CdHgZnS3 (Cm), (010) surface, 6.1 Å film by GGA-PBE → EA 4.29 eV
GaBP2 (P-4m2) by GGA-PBEsol → V/N 15.5 Å³ per atom
1T-TaS2 (P-3m1) by PBE+D3(BJ) → lattice constant a 3.327 angstrom, unit cell dimension c 5.782 angstrom, ρ_calc 7.341 g/cm^3, mean nearest-neighbour distance 2.466 angstrom, average interlayer spacing 5.782 angstrom; vs experiment: a = 3.36, c = 5.9 Å (1T, 298 K, powder X-ray diffraction), density = 7.1 g/cm³ (1s, pycnometry)
HfFeSi (Pnma) by GGA-PBEsol → lattice constant a 6.295 angstrom, unit cell dimension b 3.947 angstrom, unit cell dimension c 6.815 angstrom, ρ_calc 10.29 g/cm^3, mean nearest-neighbour distance 2.436 angstrom, minimum atomic pair distance r_min 2.310 angstrom; vs experiment: a = 6.325 Å (Guinier powder X-ray diffraction, on the paper's own axes)
RuIr (P-6m2), (11-20) slab, 6.8-Å-thick slab by DFT-LDA → density of states within about 0.2 eV of the Fermi energy 1.413 states/eV per atom
Sn4As3 (R-3m), Sn_i^{×} defect, supercell of 28 atoms by r2SCAN meta-GGA → maximum host-atom displacement 1.646 angstrom
C (Fd-3m), (1 1 1) slab, H-terminated 22.6 Å slab by HSE06@PBE → EA 0.73 eV
ordered W0.5Mo0.5STe (Cm), 2D form, 1-layer slab by vdW-DF-C09 → cleaving energy 0.60 J m-2
BaAg2SnSe4 (I222), V_Ba^{×} defect, supercell of 32 atoms by r2SCAN meta-GGA → avg. 1NN radial relaxation around the defect (+ outward, − inward) 0.039 angstrom, maximum host-atom displacement 0.289 angstrom
Al8AsP7 (P3m1) by GGA-PBEsol → enthalpy of formation -0.55 eV atom⁻¹
4H-SnS2 (P63mc), 2D form, 1-layer slab by PBE+D3(BJ) → EA 5.20 eV; vs experiment: SnS2 (P-3m1): electron affinity = 4.16 eV (single crystal, 300 K, slight surface contamination, possible band bending, XPS and IPES)
ordered Hf0.25Ti0.75O2 (I-42m) by MACE-MPA-0 (machine-learned potential) → V/N 10.6 Å³ per atom
ordered GeS0.25Se0.25Te0.5 (Pm), V_Ge^{×} defect (next to 1 Se and 2 Te), 32-atom supercell, elemental reference states by GGA-PBE (remark: doubtful: it includes the strain energy of another functional's geometry) → E_f 1.06 eV
YSc2InN4 (I-4m2), neutral N interstitial, 32-atom cell by GGA-PBE → net magnetic moment of the simulation cell (spin only) 1 μB, maximum site-projected spin moment 0.229 μB
shandite-type Rh3Pb2S2, Cl_S defect, 1 in every 8 substituted by r2SCAN meta-GGA → density of states within about 0.4 eV of the Fermi energy 0.504 states/eV per atom
Hf4CN2 (I-4m2), V_Hf^{×} defect (5-fold site), supercell of 35 atoms by r2SCAN meta-GGA → density of states within about 0.4 eV of the Fermi energy 0.424 states/eV per atom
SnO2 (P3221), (0001) surface, 10.4 Å film by SevenNet-0 (machine-learned potential) → surface energy σ 0.50 J m-2
ordered Ge2Sn0.5Si0.5N4 (Pm) by GGA-PBEsol → V/N 12.7 Å³ per atom
ordered In0.5Ga0.5Sb (Pmn21) by MACE-MPA-0 (machine-learned potential) → enthalpy of formation -0.13 eV atom⁻¹
RbLaS2 (R-3m) by HSE06+D3(BJ) → calculated largest eigenvalue gap in the neighborhood of the Fermi level 3.622 eV, calculated energy separation between the highest filled and lowest empty states 3.622 eV; vs experiment: RbLaS2 (R-3m): band gap = 3.84 eV (doped, band edge in photoluminescence excitation)
MoVS4 (P-6m2), Sb_S defect (next to 3 Mo), 1 in every 16 substituted by PBE+D3(BJ) → lattice constant a 3.155 angstrom, unit cell dimension c 11.77 angstrom, mean dopant-site bond length (CN = 3) 2.789 angstrom, relative change in volume per atom 0.371 %
CaBe2Ge2 (P4/nmm), (1 0 0) slab, 12.1-Å-thick slab by r2SCAN+D3(BJ) → work function Φ 3.93 eV
SiGe3 (P-4m2) by GFN1-xTB (tight binding) → V/N 23.7 Å³ per atom
Ga4Al2P5N (C2), Ge substituting for Ga (next to 1 N and 3 P), 25% Ge by r2SCAN meta-GGA (remark: doubtful: the cells may differ in a second way, such as a distortion that only some of them made, so their differences needn't come from the stated change) → mean dopant-site bond length (CN = 4) 2.407 angstrom